Calculated properties

compound  symmetry  system  method  remark  mean atomic volume [Å^3/atom]  experimental value
Br5 Cs2 I1 Mo1  #107  -  PBEsol  -  35  -
Cu9Ni2Au  P4/mmm  -  r²SCAN  -  12  -
Ir2 V3  #123  -  PBEsol  -  13  -
PbGeSi4N8  I-4  -  vdW-DF-cx  -  11  -
Cu1 Fe1 Hf4 P2  #6  +3% uniaxial deformation along [001]  r²SCAN  -  16  -
Mo1 Se6 Sn1 Zr1  #156  -  r2SCAN+rVV10  -  24  -
Ru1 Ta5  #65  -  GAM  -  17  -
cubic SrVO3  Pm-3m  +1.5% uniaxial strain along [110]  CHGNet 0.3.0 (machine-learned potential)  -  12  unstrained SrVO3 (Pm-3m): volume 11.33 Å³/atom (diffraction)
Cu1 Ta1 W2  #225  -  OFR2  -  15  -
Hf1 N5 Sc5  #12  at 6 GPa  HSE06  -  12  -
Zr3In2S6  C2/m  -0.75% biaxial strain in the (010) plane  PET-OMAD-S (machine-learned potential)  -  22  -
B2GaAl2N5  I-4m2  -  PBEsol  -  9  -
Cs3 O4 Sb1  #44  -  SevenNet-l3i5+D3(BJ) (machine-learned potential)  -  26  -
B1 Cu2 In1 O4  #82  -  PBEsol  -  11  -
C$_{8}$H$_{8}$Br$_{4}$  #14  at 1.5 GPa  PET-OMat-S+D3(BJ) (machine-learned potential)  -  12  C8H8Br4 (P21/c) at ambient pressure: volume 13.40 Å³/atom (173 K, diffraction)
Ta4TiC5  R-3m  -  PBEsol  -  11  -
ordered Hf$_{0.5}$Ti$_{0.5}$Rh$_{3}$  #123  (001) biaxial strain, ε = -2.4%  HSE06  -  14  -
As1 Ga3 Te3  #160  at 3 GPa  PBEsol  -  24  -
Sn2Si5C6Ge  R3m  at 2.5 GPa  r²SCAN  -  13  -
ZnAu2Ga  P63/mmc  at 5 GPa  PBEsol  -  17  -
silver indium sulfide  #38  -  SevenNet-l3i5 (machine-learned potential)  -  26  AgInS2 (R-3m): volume 19.76 Å³/atom (diffraction)
Fe2 Se6 Sr1  #162  -  r²SCAN  doubtful  25  -
ordered Sc$_{0.125}$Al$_{0.75}$Ga$_{0.125}$N  #156  +2.4% uniaxial deformation along [0001]  PBEsol  -  11  -
selenium dioxide  #136  -  BEEF-vdW  -  12  SeO2 (P42/mbc): volume 14.75 Å³/atom (286 K, diffraction)